CaSeF6 (C2/m) was studied in GGA-PBEsol, where its mean atomic volume equals 17 A^3/atom.
NbAl4 (I4/m) was studied in optB88-vdW, where its mean atomic volume equals 16 A^3/atom.
Within r²SCAN, GaAlCo2Fe2Ti2 (P-4m2) (keeping the Ti2Fe2Ir2AlGa lattice) is found to have a mean nearest-neighbour distance of 2.575 Å and a mean bond length between the Co site and its 8 nearest neighbours of 2.578 Å.
2H-GaCuO2 (+2% [0001] uniaxial strain, lateral dimensions fixed) was studied in mBJ, where its theoretical direct band gap equals 2.369 eV. Measurements on GaCuO2 (Pna21) find an optical gap of 1.47 eV (at an unstated temperature, by diffuse reflectance, on a powder).
Within BEEF-vdW, Hg2ZnAu2Y2 (P-1) (75% unlike-species pairs, P-1 ordering) (remark: doubtful: it includes the strain energy of another functional's geometry) is found to have a ΔEf of -0.4 eV per atom.
Within rVV10, ReB3 (R-3m) is found to have an average DOS within approximately ±0.2 eV of the Fermi level of 0.333 states/eV per atom.
Within GFN1-xTB (tight binding), TiWS2Se2 (P-3m1) (+0.5% biaxial strain in the (0001) plane) (remark: doubtful: it relaxed to a cell whose proportions differ from the given one's by over 8%) is found to have a mean atomic volume of 18 A^3/atom.
ordered Rb0.8Na0.2I (Immm) was studied in PET-OMat-S+D3(BJ) (machine-learned potential), where its ΔEf equals -1.7 eV per atom.
Within rev-vdW-DF2, NbWS4 (P-6m2) is found to have a C33 of 58.29 GPa, a C44 of 11.88 GPa and a polycrystalline Poisson's ratio ν (Hill average) of 0.251.
Pt4RuTa (F-43m) was studied in HSE06, where its lowest Γ-point phonon frequency excluding acoustic modes (imaginary reported as negative) equals -55.91 1/cm.
TlAsP2S6 (P2_1) was studied in r²SCAN, where its mean atomic volume equals 25 A^3/atom.
Within HSE06, NbY3O7 (Cmcm) (ε_biax = +2.4% in the (001) plane, all other strains zero) (remark: doubtful) is found to have a conduction-band effective mass of 1.21 m0.
Mo4Ti3 (I4/mmm) was studied in MACE-MPA-0 (machine-learned potential), where its lowest Γ-point phonon frequency excluding acoustic modes (imaginary reported as negative) equals 61.92 1/cm.
PbNiBr6 (R-3) was studied in r²SCAN (remark: doubtful: the gap is so narrow that the bands may be crossed or inverted), where its theoretical electronic band gap equals 0.1 eV.
SiO2 (P6_322) ([1-100] axis strained uniaxially by -3%) was studied in GGA-PBEsol, where its σ (uniaxial, tension positive) equals -2.067 GPa.
Within HLE17, Rb3TcO4 (I-42m) (-2% uniaxial strain along [100]) is found to have a conduction-band effective mass of 2.74 m0.
Within rVV10, CF3I (Cmce) (external pressure of 1.5 GPa) is found to have a directional harmonic mean hole mass ⟨1/mh*⟩⁻¹ of 1.337 m0.
CoCaSr2S6 (P2_1/c) (NM calculation) was studied in r²SCAN, where its mean atomic volume equals 22 A^3/atom.
LiNaAl2Se4 (Amm2) was studied in GGA-PBEsol, where its energy relative to the ordered I-42m structure equals 7.128 meV atom⁻¹.
Within mBEEF, Co7Nb2 (C2/m) is found to have a net magnetic moment μ of 0.9 μ_B/atom.
Y4TiN5 (I4/m) was studied in HSE06, where its theoretical electronic band gap equals 0.0 eV.
Within PET-OMat-S (machine-learned potential), Sn4CuNi2Co (P3m1) is found to have an incompressibility of 103 GPa.
Xe (P6_3/mmc) ((0001)-plane biaxial strain: -2.4%) was studied in LDA, where its mean atomic volume equals 48 A^3/atom.
Within PET-OMat-S (machine-learned potential), WScLaO6 (P312) is found to have a GH of 51.31 GPa, a modulus of elasticity (Hill average) of 135.7 GPa, a C11 of 235.9 GPa, a C12 of 118.8 GPa, a C13 of 84.96 GPa and a C33 of 147.7 GPa.